Ni by DFT (PBE) → cell volume per atom 10.8 Å3/atom [measured: volume 10.94 Å³/atom (diffraction)]
Zr3GeO8 (space group I-42m) by DFT (PBEsol) (remark: doubtful) → electron band mass 1.25 m₀